Q: What does r²SCAN give for MoO6V3 in R3, no. 146 (remark: doubtful)?
A: The volume per atom is 10 Å3/atom.

Q: What does AM05 give for CuAlTe2 (copper aluminum ditelluride) in P3m1, no. 156 (remark: without LO-TO splitting)?
A: The highest phonon wavenumber at q = 0 (without LO–TO splitting) is 357 cm-1.

Task: estimate the PET-OMAD-S (machine-learned potential) result for GeSiTaTi in Pmm2, no. 25.
Answer: volume per atom 16 Å3/atom

Q: What does r²SCAN give for ordered Si0.5Ge2.5P4 in Pm, no. 6?
A: The mean distance between the phosphorus site and the 3 closest atoms is 2.323 Å.

Task: estimate the SevenNet-0 (machine-learned potential) result for ordered W0.5Mo0.5O3 in P21/m, no. 11 (under an applied pressure of 4 GPa).
Answer: volume per atom 14 Å3/atom

Q: What does rev-vdW-DF2 give for BeCSnTe in R3m, no. 160?
A: The lattice parameter a is 3.194 Å, the c is 24.62 Å, the theoretical density is 6.124 g/cm^3 and the mean NN distance is 2.111 Å.

Task: estimate the GGA-PBEsol result for GaLu3O6 in R3, no. 146.
Answer: electron effective mass 0.36 m_0

Q: What does GGA-PBE give for NbO5Ta in C2/m, no. 12 (+1% [010] uniaxial strain)?
A: The total energy per atom referenced to zero strain is 2.642 meV atom⁻¹ and the uniaxial tensile stress (negative in compression) is 6.289 GPa.

Q: What does GGA-PBEsol give for a two-dimensional (2D) nanosheet of S4SnW?
A: The mean NN distance is 2.427 Å, the z_max − z_min of the atomic positions is 2.846 Å, the lattice parameter a is 3.419 Å, the unit cell dimension b is 6.486 Å and the mean distance between the tungsten site and the 6 closest atoms is 2.409 Å.

Q: What does GGA-PBE give for Hf3N5V2 in Immm, no. 71?
A: The electronic DOS in a window of about ±0.2 eV centered on the Fermi energy is 0.487 states/eV per atom, the degree of spin polarisation around EF is 32.39 % and the maximum atom-resolved spin moment is 1.274 Bohr magnetons.

Q: What does PET-MAD-S 1.6+D3(BJ) (machine-learned potential) give for ordered W0.5Mo0.5Se1.5Te0.5 in P3m1, no. 156 (+2% biaxial strain parallel to (0001))?
A: The total energy per atom referenced to zero strain is 9.630 meV atom⁻¹ and the avg. in-plane stress (+ = tension) is 3.470 GPa.

Q: What does HSEsol give for O6Pb2SnZr in I4mm, no. 107 (remark: doubtful: it includes the strain energy of another functional's geometry)?
A: The ΔE relative to the Pmm2 configuration is -12.75 meV atom⁻¹.

Task: estimate the GGA-PBE result for C2RuW in P3m1, no. 156.
Answer: volume per atom 12 Å3/atom

Task: estimate the EAM (force field) result for Co3CuNi4 in P3m1, no. 156 (-3% (10-10) biaxial strain, out-of-plane dimension fixed).
Answer: total energy per atom referenced to zero strain 25.09 meV atom⁻¹ and avg. in-plane stress (+ = tension) -12.82 GPa

Task: estimate the SevenNet-0 (machine-learned potential) result for La3NbO14TaY3 in P1, no. 1 (-1.6% biaxial strain parallel to (001)).
Answer: volume per atom 14 Å3/atom

Q: What does MACE-MPA-0 (machine-learned potential) give for SiO2 (silica) in P6222, no. 180 (+1.6% biaxial strain parallel to (11-20))?
A: The total energy per atom referenced to zero strain is 4.836 meV atom⁻¹ and the avg. in-plane stress (+ = tension) is 3.467 GPa.

Task: estimate the RPBE result for rocksalt barium selenide (under uniaxial strain of +3.6% in the [111] direction, other dimensions fixed).
Answer: hole effective mass (harmonic mean over directions) 0.516 m_0

Task: estimate the GGA-PBEsol result for S10Ta3V in Amm2, no. 38 (remark: doubtful).
Answer: electron effective mass 2.16 m_0

Q: What does SevenNet-0 (machine-learned potential) give for SnSiO4 in P2?
A: The incompressibility is 22 GPa.

Task: estimate the rev-vdW-DF2 result for ZnPbO2 in P4mm (-0.8% uniaxial strain along [110]).
Answer: volume per atom 16 Å3/atom

Task: estimate the rev-vdW-DF2 result for a two-dimensional (2D) nanosheet of ordered Sn0.5Ge0.5Se (under an in-plane biaxial strain of +4%).
Answer: electron effective mass 0.26 m_0

Task: estimate the PBE+D3(BJ) result for ordered Mg0.6Zn0.4S in Immm, no. 71.
Answer: formation enthalpy -1.4 eV/atom

In experiments on MgGeO3 (ilmenite, R-3), the bulk modulus is 195 GPa.
Q: What does MACE-MPA-0 (machine-learned potential) give for MgGeO3 in Cm?
A: The incompressibility is 108 GPa.

As measured, NbC (cubic, Fm-3m) at ambient pressure has a density of 7.82 g/cm³ (theoretical (fully dense)).
Task: estimate the GGA-PBE result for rock-salt NbC in Fm-3m (at 10 GPa).
Answer: theoretical density 8.014 g/cm^3, mean NN distance 2.215 Å and d_min(Nb–any atom) 2.215 Å